Computed values

When a neutral potassium antisite on the rubidium site (site 1 of 2) in Rb$_2$KTlI$_4$ (P2/m) (vs. pure elements, 32 atoms/cell) is calculated with HSE (remark: doubtful: it includes the strain energy of another functional's geometry), the formation energy E_f is 0.03 eV.
We ran TASK on the (11-20) surface of Ga2Al2P3As (P3m1) (9.7 Å film) and found that its CBM depth below vacuum is 3.41 eV.
We ran GGA-PBEsol on the intermetallic Ti2Sn(001) surface (I4/mmm) (9.0 Å thin film) and found that its work function is 3.62 eV.
We ran PET-OMat-S (machine-learned potential) on iron on the iridium site (Fe_Ir) in intermetallic Ca4Ir (Pm-3m) (sublattice concentration 1/8) and found that its substitution energy E_sub is 2.20 eV.
We ran HSE on cesium zinc iodide (CsZnI3) (C2/m) (remark: doubtful: it includes the strain energy of another functional's geometry) and found that its E_f is -1.21 eV atom⁻¹.
When indium on the bismuth site (In_Bi) in platinum bismuth selenide (Pt2BiSe3) (R-3m) (sublattice concentration 1/4) is calculated with OFR2, the density of states N(E) averaged over approximately EF ± 0.4 eV is 0.391 states/eV per atom.
We ran GGA-PBEsol on a (100) slab of cesium sodium mercury telluride (CsNaHgTe2) (I-4m2) (9.5 Å thin film) and found that its surface energy is 0.22 J m-2.
When the neutral zinc vacancy (V_Zn) (4-fold site) in intermetallic Ba2PdZn3Ga4 (P-4m2) (30-atom simulation cell, with respect to the elemental phases) is calculated with GGA-PBEsol, the formation energy E_f is 0.89 eV.
When I substituting for S (site 1 of 2) in Sc8As3SeS4 (R-3m) (1 in 8) is calculated with PET-MAD-S 1.6 (machine-learned potential), the substitution energy E_sub is 3.37 eV.
When the (010) surface of HgZnSSe (Pm) (18.1 Å film) is calculated with r2SCAN+SOC (remark: doubtful: it includes the strain energy of another functional's geometry), the surface energy is 0.23 J m-2.
We ran OFR2 on cobalt rhenium oxide (CoRe2O8) (P-3m1) and found that its magnetization M is 0.27 Bohr magnetons per atom. When it is measured, the saturation moment per atom is 0.1818 μB (powder, 2 K, VSM M-H curve to 9 T).
When the intermetallic HfAuAl(10-10) surface (P-62m) (11.7 Å thin film) is calculated with v2-sregTM, the work function is 4.01 eV.
We ran MS2 on IrInO4 (P2/c) and found that its density of states N(E) averaged over approximately EF ± 0.4 eV is 0.700 states/eV per atom.
We ran r²SCAN on the intermetallic V4Al3(100) surface (I4/mmm) (4.7 Å thin film) and found that its density of states N(E) averaged over approximately EF ± 0.2 eV is 0.648 states/eV per atom.
We ran HSE on the intermetallic MgCu5(10-10) surface (R32) (6.5 Å thin film) and found that its theoretical band-gap energy is 0.00 eV.
We ran r²SCAN on intermetallic SrZn2In (R3m) and found that its lattice parameter a is 4.409 Å, its cell length c is 17.89 Å, its density ρ is 5.513 g/cc, its mean NN distance is 2.846 Å and its smallest interatomic separation is 2.545 Å.